formula; space group; system; measured; functional; remark; result
monoclinic Ga2AlPAs2(010); Cm, #8; 7.9 Å thick film; -; HSE06@PBE; -; ionization energy 5.6 eV
Li2AgPb; -; (110) film, about 9 Å thick; -; PBEsol; -; work function 4.0 eV
zinc-blende aluminium phosphide(110); -; 3.9 Å thick film; -; HSE06@PBE; -; ionization energy 6.6 eV
Hf2ZrS4Te2; -; neutral hafnium vacancy defect in a sheet, periodic cell with 36 atoms; -; r2SCAN; -; electron affinity 5.9 eV
orthorhombic TiPtSi(010); Pnma, #62; 5.7 Å thick film; -; optB88-vdW; doubtful: it includes the strain energy of another functional's geometry; surface energy 2.4 J/m2
WSeTe; -; niobium at the tungsten position in a sheet, 25% Nb doping; -; r2SCAN; doubtful; work function 4.9 eV
tetragonal MgCd4Se2Te3(100); I-4m2, #119; 9.0 Å thick film; -; vdW-DF; doubtful: it includes the strain energy of another functional's geometry; surface energy 0.3 J/m2
monoclinic Ca6Ge2SO; C2/m, #12; -; -; PBEsol; doubtful: the cell and its end members may not have kept one structure; energy of mixing from Ca3GeO and Ca3GeS in the Imma structure 31.12 meV/atom
rock-salt sodium fluoride; Fm-3m, #225; oxygen at the fluorine position, on 1 of 16 sublattice sites; -; PBEsol; -; "lattice constant a 4.640 Å; mean distance from the doped site to its 6 nearest neighbours 2.351 Å; change in volume per atom 0.797 %"
orthorhombic Na2PdAs2; Cmcm, #63; -; -; HSE06@PBE; doubtful: the step to a band edge, which was taken from another method's bands, may not hold here; computed smallest direct gap 1.155 eV
boron subarsenide (B6As); -; germanium at the boron position (next to 6 B), on 1 of 24 sublattice sites; undoped B6As (R-3m): band gap = 3.2 eV; RPBE+D3; -; "computed widest gap near the Fermi level 1.811 eV; computed gap between filled and empty levels 0.000 eV"
orthorhombic titanium orthosilicate(100); Cmmm, #65; 9.4 Å thick film; -; PBEsol; -; "mean distance to the nearest neighbour 1.785 Å; distance between the film's outermost nuclei 8.728 Å; shortest distance between two atoms 1.698 Å"
metacinnabar (mercuric sulfide); -; (110) slab, 10.4 Å thick film; HgS (F-43m): optical gap = 0.54 eV (film, absorption edge from transmission and reflection); PBEsol; -; computed smallest direct gap 0.505 eV
orthorhombic GaB2As3(110); Cmc21, #36; 16.1 Å thick film; -; PBE+D4; doubtful: it includes the strain energy of another functional's geometry; surface energy 1.1 J/m2
α-Bi2O3; P21/c; (010) surface, 8.1 Å film; -; rSCAN; doubtful: it includes the strain energy of another functional's geometry; surface energy 0.3 J/m2
TaNbC2; P-6m2; neutral C vacancy (next to 2 Nb and 3 Ta), 32-atom cell; -; PBEsol; -; density of states within about 0.4 eV of the Fermi level 0.396 states/eV per atom